CsAlSe2 (C2/c) was studied in DFT (r2SCAN) (remark: without LO-TO splitting), where its highest-frequency Γ mode without LO–TO splitting equals 441 1/cm.

Ir2NdP2 (P4/nmm) was studied in DFT (r2SCAN), where its enthalpy of formation equals -1.12 eV per atom.

Within vdW-DF-cx, BaCCl (C2/m) is found to have an enthalpy of formation of -1.36 eV per atom.

FLuS (I4/m) was studied in r2SCAN, with faces that a learned potential relaxed and DFT didn't, where its 5 nm particle formation energy from slabs optimized with a machine learning potential rather than DFT equals -3.039 eV per atom.

Within r2SCAN+rVV10, TlCuBrCl2 (I4/mcm) is found to have an enthalpy of formation of -0.86 eV per atom.

Within DFT (r2SCAN), HfLi2N2 (P-3m1) is found to have an enthalpy of formation of -1.36 eV per atom.

The (111) surface of CsTlF2 (P21/m) was studied in r2SCAN+rVV10, where its surface energy γ equals 0.19 J/m².

HgZn (R-3m) was studied in r2SCAN+rVV10, where its volumetric mass density equals 11.58 g/cc, its cohesive energy (E_coh) equals 1.10 eV per atom and its Fermi-level density of states equals 0.319 per eV per atom.

GaO7TaY2 (Imma) was studied in a hybrid's calculation of manganese's light (HSE06 ΔSCF on r2SCAN+U's structure, scaled to measurement), where its Mn⁴⁺ ²E emission energy equals 1.83 eV.

Within hybrid DFT (HSE06), spinel Ga2O4Zn (Fd-3m) is found to have a calculated minimum direct energy gap of 4.61 eV.

Within DFT (r2SCAN), KScTe3Zn (Cmcm) is found to have an atomic volume of 31.4 Å^3/atom.

Within r2SCAN+rVV10, a (110)-oriented surface of AuBaGe3 (I4mm) is found to have a surface energy γ of 0.90 J/m².

Within DFT-PBE, SrPd2P2 (I4/mmm) is found to have a calculated band gap of 0.00 eV. Experiment gives SrPd2P2 (I4/mmm) a band gap of 0 eV (a metal, no gap).

Within DFT-PBE, the (001) surface of SrRu2Si2 (I4/mmm) is found to have an E_vac − EF of 1.77 eV.

F6Na2Zr (Pmn2_1) was studied in DFT (r2SCAN), where its enthalpy of formation equals -3.63 eV per atom.

Within hybrid DFT (HSE06), BeTe2Zn (I-42d) is found to have a calculated minimum direct energy gap of 2.84 eV, a volumetric mass density of 5.38 g/cc and an E_compound − E_competing phases of 11 meV per atom.